DFT results

formula, space group, system, functional, remark, result, experiment
NbO6Sr2Ti, P4/mmm, under biaxial strain of -1.5% in the (001) plane, PBEsol, without LO-TO splitting, highest-frequency Γ mode without LO–TO splitting 808 cm^-1, -
AlB3P4, P-43m, -, AM05, -, bulk elastic modulus 135 GPa, -
AuIn2Sb2, P-1, under biaxial strain of +1.5% in the (001) plane, PBEsol, -, mean atomic volume 25 Å³/atom, -
ordered W0.5Mo0.5Te2, P21/m, "uniaxial [100] strain of +3.6%, laterally clamped", PBE+D3(BJ), -, elastic strain energy 14.64 meV atom⁻¹; tension-positive uniaxial stress 5.181 GPa, -
Al2As3In2Sb, Pm, -, PET-MAD-S 1.6 (machine-learned potential), -, Debye temperature ΘD from the average sound velocity 269.1 K, -
Mo2S6W, -, "sheet, +1.2% equibiaxial in-plane strain", Stillinger-Weber (force field), -, "elastic strain energy 3.476 meV atom⁻¹; average in-plane stress σ2D (+ tensile, − compressive) 1.597 N/m", -
GaInLi2O4, P-6m2, -, PBE, -, min. optical phonon freq. at Γ (imag. as negative) -148.3 cm^-1, -
ZrSiO4, F-43m, -1.5% biaxial strain in the (110) plane, rigid-ion Morse (force field), without LO-TO splitting, highest-frequency Γ mode without LO–TO splitting 1093 cm^-1, "unstrained ZrSiO4 (zircon, tetragonal, I41/amd): highest zone-centre phonon = 1008 cm⁻¹ (Raman spectroscopy)"
O9Pb3SnTi2, Cm, under +4.5% shear between [001] and [010], PBEsol, -, reciprocal of the direction-averaged inverse hole effective mass 0.536 m0; elastic strain energy 5.134 meV atom⁻¹; τ_shear 2.545 GPa, -
Al2CoRu, P4/mmm, "ordering with P4/mmm symmetry, 33% of pairs unlike", PBEsol, -, unit-cell edge length a 2.911 Å; cell length c 5.799 Å; density 7.229 g cm⁻³; mean nearest-neighbour distance 2.504 Å, -
Lu2NbO8Ta, P2, -, HSE06, -, calculated energy gap 5.1 eV, -
BaPO3, P21/c, -, PBE, -, mean atomic volume 18 Å³/atom, -
Cr2OSe, P-4m2, (110)-layered antiferromagnetic order, LDA, -, largest single-site spin moment (m_max) 2.189 μB; ΔE vs. ferromagnetic start -198.3 meV per Cr atom, -
CuO2Zn, P-4m2, -, PBE+D3(BJ), doubtful: it includes the strain energy of another functional's geometry, formation energy -0.9 eV per atom, -
Co2MgS2Sn2, C2/m, under biaxial strain of -1.5% in the (001) plane, PBE, -, net magnetization 0.1 μB/atom, -
HfS2, -, sheet, PBE, -, electron band mass 0.44 m0, -
Al4AsN2Sb, P-42m, -, PET-OMAD-S (machine-learned potential), -, Voigt–Reuss–Hill shear modulus 31.08 GPa; polycrystalline Young's modulus (Hill) 84.57 GPa; elastic tensor component C11 168.5 GPa; elastic tensor component C12 60.29 GPa; elastic tensor component C13 76.16 GPa; elastic tensor component C33 146.8 GPa, -
ordered Hf0.5Zr0.5Se2, -, "sheet, +3% uniaxial strain along the shortest lattice vector, other dimensions fixed", PBE, -, conduction band minimum below the vacuum level 5.1 eV, -
InSb, P4/mmm, "input structure: Cmmm, No. 65", optB88-vdW, -, "near-Fermi-level density of states (DOS, window half-width ≈ 0.2 eV) 0.541 states/eV per atom; average band velocity magnitude at EF 8.886 10⁵ m/s; relative energy E_rel (reference: P4/mmm structure) 0.00 meV atom⁻¹", -
ordered AlP0.6As0.4, I-4m2, under biaxial strain of -1.5% in the (110) plane, PBEsol, without LO-TO splitting, highest-frequency Γ mode without LO–TO splitting 455 cm^-1, -
Co5NbRuTa, Pmm2, -, WC, -, "near-Fermi-level density of states (DOS, window half-width ≈ 0.2 eV) 0.978 states/eV per atom", -
Zr4In2BO, P-3m1, -, PBE, -, calculated energy gap 0.0 eV, -
ordered Na0.5Li0.5Au, P4/mmm, at 2 GPa, MACE-MPA-0 (machine-learned potential), doubtful: it relaxed to a cell whose proportions differ from the given one's by over 8%, mean atomic volume 17 Å³/atom, -
La2O2Se, P-3m1, under uniaxial strain of -2% in the [0001] direction, LDA, doubtful, electron band mass 0.88 m0, -
MgGeN2, P3m1, -, PET-OMat-S (machine-learned potential), -, min. optical phonon freq. at Γ (imag. as negative) 142.5 cm^-1, -
CrFeO3, R-3, under uniaxial strain of -2.4% in the [0001] direction, PBE, -, average transverse strain 0.686 %, -
HfSi2C3, Imm2, -, PET-OMAD-S (machine-learned potential), -, formation energy 0.3 eV per atom, -
ordered W0.8Mo0.2N, P-6m2, -, PBEsol, doubtful, "near-Fermi-level density of states (DOS, window half-width ≈ 0.2 eV) 0.556 states/eV per atom", -
Mo7Ru, P2/m, -, PBE, -, mean atomic volume 16 Å³/atom, -
Mn3Fe3Cd2, P-6m2, -, r²SCAN, doubtful: it includes the strain energy of another functional's geometry, formation energy 0.5 eV per atom, -
ordered W0.75Mo0.25Se2, Imm2, -, PBE+D3(BJ), -, mean atomic volume 20 Å³/atom, -
N2OTiZr, Cc, under biaxial strain of -3% in the (001) plane, PBE, -, reciprocal of the direction-averaged inverse hole effective mass 1.787 m0; elastic strain energy 28.21 meV atom⁻¹; average in-plane stress (tensile positive) -12.99 GPa, -